Calculated properties

compound  symmetry  system  functional  remark  highest zone-center phonon [cm-1]  experiment
WMoS2Te2  P-6m2, #187  external pressure of 6 GPa  rVV10  without LO-TO splitting  398  -
AlCu  R-3m, #166  under uniaxial strain of +2.4% in the [0001] direction  PW91  without LO-TO splitting  284  -
Sr2RuO2S2  Imm2, #44  -  SevenNet-l3i5 (machine-learned potential)  without LO-TO splitting  686  -
ScIn2GaO6  R3, #146  -  GGA-PBE  without LO-TO splitting  597  -
CdZnTe2  R3m  -  GGA-PBEsol  without LO-TO splitting  175  -
2H-MoTe2  P63/mmc, #194  +2% (0001) biaxial strain  rev-vdW-DF2  without LO-TO splitting  281  unstrained MoTe2 (P63/mmc): highest zone-centre phonon 290 cm⁻¹ (micro-Raman)
TaVC2  R-3m, #166  -  GGA-PBEsol  without LO-TO splitting  718  -
In3P2As  P3m1, #156  -  GGA-PBE  without LO-TO splitting  307  -
ordered W0.5Mo0.5N  P3m1, #156  under uniaxial strain of +0.75% in the [0001] direction  MACE-MPA-0 (machine-learned potential)  without LO-TO splitting  532  -
α-LiAlO2  R-3m  +2% biaxial strain in the (0001) plane  PBE+D3(BJ)  without LO-TO splitting  694  -
BaCdBiF  P4/nmm  -1% uniaxial strain along [001]  PET-MAD-S 1.6 (machine-learned potential)  without LO-TO splitting  213  -
HfWO4  P4/mmm, #123  -  SevenNet-0 (machine-learned potential)  without LO-TO splitting  566  -
TaIrCo2  P4/mmm, #123  -  PET-OMat-S (machine-learned potential)  without LO-TO splitting  235  -
ordered Hf0.5Ti0.5N  Pmmn, #59  -  MACE-MPA-0 (machine-learned potential)  without LO-TO splitting  600  -
Sb2Te3  R-3m, #166  external pressure of 6 GPa  PBE+D3(BJ)  without LO-TO splitting  182  Sb2Te3 (rhombohedral, R-3m) at ambient pressure: highest zone-centre phonon 165 cm⁻¹ (Raman spectroscopy)
C15 ZrMo2  Fd-3m, #227  -  r²SCAN  without LO-TO splitting  323  -
KLaTe2  R-3m  -1% uniaxial strain along [1-100]  GGA-PBEsol  without LO-TO splitting  148  -
TaGe2  I4/mmm, #139  with the lattice vectors of WGe2  SevenNet-l3i5 (machine-learned potential)  without LO-TO splitting  243  -
HfSn3O8  C2/m, #12  with the lattice vectors of HfTi3O8  SevenNet-l3i5 (machine-learned potential)  without LO-TO splitting  861  -
Pt3Ni3GeSi2  I-4m2, #119  -  PET-OMat-S (machine-learned potential)  without LO-TO splitting  404  -
CuAgCl2  P-4m2, #115  external pressure of 3 GPa  PBE+D4  without LO-TO splitting  266  -
CdZn2Te3  P3m1, #156  under uniaxial strain of +2% in the [1-100] direction  GGA-PBE  without LO-TO splitting  176  -
ordered Si0.625Ge0.375  P-43m, #215  under uniaxial strain of -1.5% in the [110] direction  SevenNet-0 (machine-learned potential)  without LO-TO splitting  371  -
Pd3Au3Al2  R-3m, #166  -  MACE-MPA-0 (machine-learned potential)  without LO-TO splitting  270  -
wurtzite BeO  P63mc  -0.8% uniaxial strain along [0001]  GGA-PBEsol  without LO-TO splitting  875  unstrained BeO (bromellite, P63mc): highest zone-centre phonon 1097 cm⁻¹ (Raman)
MgSnPbBr6  P312, #149  external pressure of 6 GPa  GGA-PBEsol  without LO-TO splitting  284  -
RhNiAl2  P4/mmm, #123  -3.6% (001) biaxial strain  GGA-PBEsol  without LO-TO splitting  378  -
RuCo4Ni2  Cm  -  PET-OMat-S (machine-learned potential)  without LO-TO splitting  259  -
BaCaF2Cl2  P4mm  -0.8% uniaxial strain along [001]  DFT-LDA  without LO-TO splitting  323  -
TiO2  P3221, #154  with the lattice vectors of SnO2  GGA-PBEsol  without LO-TO splitting  935  unstrained TiO2 (rutile, P42/mnm): highest zone-centre phonon 826 cm⁻¹ (B2g, highest Raman-active mode)
ordered InP0.5As0.5  P-4m2, #115  external pressure of 2 GPa  GGA-PBEsol  without LO-TO splitting  312  -
MgZnSnO4  Imma, #74  -  rigid-ion Morse (force field)  without LO-TO splitting  783  -